DFT results

At the r2SCAN level, monoclinic ordered InGaS₀.₅Te₂.₅ (Cm) (+3% isotropic strain within the (100) plane) shows an average volume per atom of 34.6 A^3/atom. At the AM05 level, trigonal Ni₂Se₆Te (P3̄1m) shows an average volume per atom of 19.7 A^3/atom. According to r²SCAN+D3(BJ), YbOCl (R-3m) (-1% uniaxial strain along [11-20]) has an average volume per atom of 17.9 A^3/atom. At the r2SCAN level, trigonal BaHfO₈Sb₂ (P3̄m1) shows an average volume per atom of 17.8 A^3/atom. According to rev-vdW-DF2, trigonal Br₂GeY₂ (P3̄m1) has an average volume per atom of 28.6 A^3/atom. According to PBEsol, monoclinic cobalt titanium sulfide CoTi₂S₄ (C2/m) has an average volume per atom of 14.8 A^3/atom. At the SevenNet-l3i5 (machine-learned potential) level, orthorhombic Gd₄PtHg₂Ga intermetallic (Pmmm) (uniaxially strained by -1.5% along [010]) shows an average volume per atom of 24.9 A^3/atom. According to HSE06, rhombohedral lithium orthotellurate (Li₆TeO₆) (R3̄) has an average volume per atom of 9.9 A^3/atom. In the lab, Li6TeO6 (R-3) shows a volume of 9.69 Å³/atom (diffraction). At the PET-OMAD-S (machine-learned potential) level, Sr8AuN4 (R-3m) shows an average volume per atom of 27.8 A^3/atom. At the PET-OMAD-S (machine-learned potential) level, monoclinic ordered La₄PtSeTe₀.₅S₁.₅ (C2/m) (-0.75% isotropic strain within the (100) plane) shows an average volume per atom of 26.6 A^3/atom. At the PET-OMat-S (machine-learned potential) level, tetragonal niobium ruthenium platinum silicide Nb₄Ru₃PtSi₈ (I4̄2m) shows an average volume per atom of 15.3 A^3/atom. According to r2SCAN, monoclinic lithium iridium oxide Li₅IrO₄ (C2/m) has an average volume per atom of 9.9 A^3/atom. According to r2SCAN, tetragonal Br₂Cl₂CuTl₂ (I4/mmm) has an average volume per atom of 27.4 A^3/atom. At the r²SCAN+SOC level, orthorhombic tungsten platinum germanide WPtGe (Pnma) (remark: doubtful: the cell's symmetry or starting geometry may have kept it from a lower structure) shows an average volume per atom of 15.2 A^3/atom. According to HSE06, MnPd8 (I4/mmm) (-1% biaxial strain in the (110) plane) has an average volume per atom of 14.9 A^3/atom. According to HSE06, CsUF6 (R-3) has an average volume per atom of 20.7 A^3/atom. Measurements on it find a volume of 19.58 Å³/atom (diffraction).